DFT results

Crystal & Space group & Functional & Volume [Å3/atom] & experiment \\
\hline
orthorhombic Ag2MgCl4 & #65 & r2SCAN & 23.6 & - \\
CaCoF4 & P2/c & r2SCAN+U & 12.5 & - \\
Sr3As4 & Fdd2 & r2SCAN+rVV10 & 28.3 & volume 28.30 Å³/atom (diffraction) \\
monoclinic KOs2O6 & #12 & PBE & 15.2 & KOs2O6 (Fd-3m): volume 14.25 Å³/atom (diffraction) \\